Computed values

When MgO₂Zn (No. 156) (+3% [112̄0] uniaxial strain, lateral dimensions fixed) is calculated with DFT-PBEsol (remark: doubtful), the hole mass (harmonic mean over directions) is 0.725 m_e.
When Al3In2N5 (Immm) (on the lattice of Sc3In2N5) is calculated with DFT-PBEsol, the mean electron mass is 0.12 electron masses.
When InAl3P4 (Amm2) is calculated with GW (G₀W₀@HSE06), the theoretical smallest direct gap is 2.460 eV.
When HfZrVTe6 (R3) is calculated with HSE06+D3(BJ), the net moment is 0.17 μB per atom.
We ran hybrid DFT (HSE06) on Na5InF8 (I-4) and found that its theoretical smallest direct gap is 6.843 eV and its energy relative to the R-3m structure is 39.11 meV/atom.
When Ge₃Sn₅ (No. 42) is calculated with DFT (r2SCAN), the density is 5.546 g/cm³, the mean distance to the nearest neighbour is 2.615 Å, the lattice constant a is 8.803 Å, the lattice constant b is 8.825 Å, the lattice constant c is 12.51 Å and the mean distance from the Sn site to its 4 nearest neighbours is 2.753 Å.
We ran DFT-PBEsol on AgAl₄Cu₂Ir (No. 156) (uniaxial [0001] strain of -1.6%) and found that its volume is 14.8 Å³ per atom.
We ran rev-vdW-DF2 on orthorhombic silicon disulfide (No. 72) (-3% (010) biaxial strain) and found that its median energy of the optical transitions is 7.016 eV, its energy relative to the unstrained cell is 8.989 meV/atom and its mean in-plane stress, positive in tension is -1.952 GPa.
We ran DFT-PBEsol on CdMg₃P₃Rb (No. 25) (remark: doubtful) and found that its hole mass (harmonic mean over directions) is 0.862 m_e.
When monoclinic NbTe2 (C2/m) (+1.5% uniaxial strain along [010]) is calculated with DFT (r2SCAN), the density of states within about 0.2 eV of the Fermi level is 0.413 states/eV per atom, the energy relative to the unstrained cell is 1.377 meV/atom and the uniaxial stress, positive in tension is 1.125 GPa.
We ran HSE06+D3(BJ) on C₂MgN₂Se₂ (No. 14) and found that its mean electron mass is 1.25 electron masses.
When C₁₂H₁₀I₂ZnN₂O₄ (No. 2) is calculated with rVV10 (remark: doubtful: the cell isn't fully relaxed), the mean electron mass is 2.93 electron masses.
We ran hybrid DFT (HSE06) on AlAsIn₂P₂ (No. 156) (+1.6% (0001) biaxial strain) and found that its lattice constant a is 4.177 Å, its lattice constant c is 20.06 Å, its density is 4.310 g/cm³, its mean distance to the nearest neighbour is 2.499 Å, its shortest distance from P to its first shell of neighbours is 2.359 Å and its longest distance from P to its first shell of neighbours is 2.568 Å.
We ran WC on mercury(II) tungstate (No. 88) (remark: doubtful: it includes the strain energy of another functional's geometry) and found that its energy of formation is -1.66 eV per atom. As measured, HgWO4 (C2/c) has a formation enthalpy of -937 kJ/mol (298 K).
When C4H8N10O8 (P-1) (-1.5% biaxial strain in the (001) plane) is calculated with r²SCAN+D3(BJ), the lattice constant a is 5.672 Å, the lattice constant b is 7.183 Å, the lattice constant c is 8.340 Å, the density is 1.927 g/cm³, the mean distance to the nearest neighbour is 1.197 Å and the shortest distance from H to its first shell of neighbours is 1.021 Å. Experimentally, C4H8N10O8 (P-1) has a = 5.769, b = 7.321, c = 8.406 Å (single crystal, 296 K, single-crystal X-ray diffraction, on the paper's own axes).
When Cr₃Ge₂Mn₃ (No. 155) is calculated with DFT-PBEsol, the energy of formation is -0.14 eV per atom.